First-principles data

In experiments on TeO2 (P41212), the formation enthalpy is -77.69 kcal/mol (298 K). Within HSE06, paratellurite (TeO2) is found to have a formation energy of -0.93 eV/atom. Within r2SCAN, Sr5Tl3 (space group I4/mcm, #140) is found to have a formation energy of -0.41 eV/atom. Measurements on BeBr2 (Ibam) find a formation enthalpy of -355.7 kJ/mol (powder, 298.15 K, evaluated thermochemical table). BeBr2 (space group P42/nmc, #137) was studied in rev-vdW-DF2, where its formation energy equals -1.01 eV/atom. LiTaWO6 (space group P-421m) was studied in r2SCAN, where its formation energy equals -2.67 eV/atom. MgPdF6 (space group R-3, #148) was studied in PBEsol, where its formation energy equals -2.13 eV/atom. BaBe2(PO4)2 (space group P-3, #147) was studied in r2SCAN, where its formation energy equals -2.93 eV/atom. Zr4BSe3 (space group P63/mmc) was studied in r2SCAN, where its formation energy equals -1.41 eV/atom. Within r2SCAN, KZn4SnAs2 (space group R-3m, #166) is found to have a formation energy of -0.26 eV/atom. NaBaLuF6 (space group P312, #149) was studied in r2SCAN, where its formation energy equals -3.96 eV/atom. stannite Cu2HgSiTe4 was studied in r²SCAN+rVV10, where its formation energy equals -0.13 eV/atom. Within r2SCAN, LiAl2VN4 (space group Pmn21, #31) is found to have a formation energy of -1.30 eV/atom. Be4B2C (space group P-3m1, #164) was studied in r2SCAN, where its formation energy equals -0.01 eV/atom. Nb2OCl7 (space group P-1, #2) was studied in r²SCAN+D4, where its formation energy equals -1.74 eV/atom. Within r²SCAN+rVV10, Ca2Ti2P2H (space group I4/mmm) is found to have a formation energy of -1.04 eV/atom. Within r²SCAN+rVV10, LiRhIn2 (space group Fm-3m) is found to have a formation energy of -0.50 eV/atom. FeOCl-type ZrNCl was studied in r²SCAN+rVV10, where its formation energy equals -2.13 eV/atom.